Simulation summary

| Crystal | Symmetry | System | measured | Method | Result |
|---|---|---|---|---|---|
| BaSn | Cmcm | - | a = 5.31, b = 12.485, c = 4.65 Å (on the paper's own axes) | DFT (PBEsol) | lattice constant a 5.269 Å; lattice constant b 12.49 Å; lattice constant c 4.633 Å; density 5.579 g/cm³; mean distance to the nearest neighbour 3.272 Å |
| WAlN2 | P3m1 | - | - | DFT (r2SCAN) | lattice constant a 2.976 Å; lattice constant c 5.768 Å; density 8.962 g/cm³; mean distance to the nearest neighbour 1.894 Å |
| LaOCl | P4/nmm | at 3 GPa | LaOCl (P4/nmm) at ambient pressure: a = 4.119, c = 6.883 Å (298 K); LaOCl (PbFCl type, P4/nmm) at ambient pressure: density = 5.41 g/cm³ (X-ray density from lattice constants, X-ray diffraction) | DFT (PBEsol) | lattice constant a 4.032 Å; lattice constant c 6.735 Å; density 5.773 g/cm³; mean distance to the nearest neighbour 2.578 Å; shortest distance from Cl to its first shell of neighbours 3.032 Å; longest distance from Cl to its first shell of neighbours 3.344 Å |
| Sr2NBr | R-3m | - | a = 3.932, c = 21.838 Å (diffraction) | DFT (PBEsol) | lattice constant a 3.892 Å; lattice constant c 21.83 Å; density 4.681 g/cm³; mean distance to the nearest neighbour 2.764 Å |
| zinc blende ZnO | - | at p = 8 GPa | ZnO (phase not stated) at ambient pressure: density = 5606 kg/m³ (hexagonal); ZnO (zinc-blende, F-43m) at ambient pressure: a = 4.47 Å | DFT (PBEsol) | lattice constant a 4.485 Å; density 5.992 g/cm³; mean distance to the nearest neighbour 1.942 Å; shortest distance from Zn to its first shell of neighbours 1.942 Å; longest distance from Zn to its first shell of neighbours 1.942 Å; change in volume -4.784 % |
| tetragonal KHF₂ | - | at p = 16 GPa | KHF2 (tetragonal, I4/mcm) at ambient pressure: a = 5.67, c = 6.81 Å, density = 2.37 g/cm³ (298 K) | DFT (PBEsol) | lattice constant a 5.224 Å; lattice constant c 5.948 Å; density 3.195 g/cm³; mean distance to the nearest neighbour 1.464 Å; shortest distance from K to its first shell of neighbours 2.479 Å; longest distance from K to its first shell of neighbours 2.479 Å |
| rutile SnO₂ | P4₂/mnm | at p = 3 GPa | SnO2 (P42/mnm) at ambient pressure: density = 7 g/cm³ (288 to 298 K); SnO2 (cassiterite, P42/mnm) at ambient pressure: a = 4.738, c = 3.187 Å | DFT (PBEsol) | lattice constant a 4.745 Å; lattice constant c 3.212 Å; density 6.921 g/cm³; mean distance to the nearest neighbour 2.054 Å; shortest distance from O to its first shell of neighbours 2.054 Å; longest distance from O to its first shell of neighbours 2.067 Å |
| NbCo₂Al | P4/mmm | - | - | DFT (PBEsol) | lattice constant a 2.767 Å; lattice constant c 6.507 Å; density 7.927 g/cm³; mean distance to the nearest neighbour 2.497 Å |
| MoRu₂ | I4/mmm | - | - | DFT (r2SCAN) | lattice constant a 2.710 Å; lattice constant c 11.65 Å; density 11.56 g/cm³; mean distance to the nearest neighbour 2.665 Å |
| CdCl₂ | R3̄m | - | a = 3.854, c = 17.46 Å (hexagonal), density = 4.08 g/cm³ | PBE+D3(BJ) | lattice constant a 3.851 Å; lattice constant c 17.50 Å; density 4.064 g/cm³; mean distance to the nearest neighbour 2.649 Å |
| tetragonal CsO₂ | - | +3% (110) biaxial strain | unstrained CsO2 (CaC2 type, I4/mmm): a = 6.29 Å (larger face-centred tetragonal cell); unstrained CsO2 (tetragonal, I4/mmm): density = 3.8 g/cm³ | DFT (r2SCAN) | lattice constant a 4.417 Å; lattice constant c 7.458 Å; density 3.767 g/cm³; mean distance to the nearest neighbour 1.908 Å; shortest distance from O to its first shell of neighbours 1.331 Å; longest distance from O to its first shell of neighbours 1.331 Å |
| B₆P | R3̄m | - | a = 5.99, c = 11.84 Å (rhombohedral), density = 2.597 g/cm³ (boron carbide type, 300 K, X-ray) | DFT (PBEsol) | lattice constant a 5.971 Å; lattice constant c 11.79 Å; density 2.622 g/cm³; mean distance to the nearest neighbour 1.762 Å |
| wurtzite BeO | P63mc | - | a = 2.698, c = 4.379 Å (wurtzite), density = 3.01 g/cm³ (theoretical density) | DFT (PBEsol) | lattice constant a 2.696 Å; lattice constant c 4.378 Å; density 3.014 g/cm³; mean distance to the nearest neighbour 1.646 Å; shortest distance from O to its first shell of neighbours 1.646 Å; longest distance from O to its first shell of neighbours 1.654 Å |
| A15 Ti₃Sb | - | - | a = 5.22 Å (A15) | DFT (PBEsol) | lattice constant a 5.151 Å; density 6.448 g/cm³; mean distance to the nearest neighbour 2.652 Å |
| KNa₂Sb | Fm3̄m | at p = 3 GPa | KNa2Sb (Fm-3m) at ambient pressure: a = 7.727 Å (X-ray diffraction) | DFT (PBEsol) | lattice constant a 7.398 Å; density 3.393 g/cm³; mean distance to the nearest neighbour 3.204 Å; shortest distance from K to its first shell of neighbours 3.204 Å; longest distance from K to its first shell of neighbours 3.204 Å; change in volume -10.82 % |
| BeZnS2 | P3m1 | +2% uniaxial strain along [0001] | - | DFT (PBEsol) | lattice constant a 3.581 Å; lattice constant c 6.078 Å; density 3.408 g/cm³; mean distance to the nearest neighbour 2.170 Å; shortest distance from Be to its first shell of neighbours 2.113 Å; longest distance from Be to its first shell of neighbours 2.175 Å |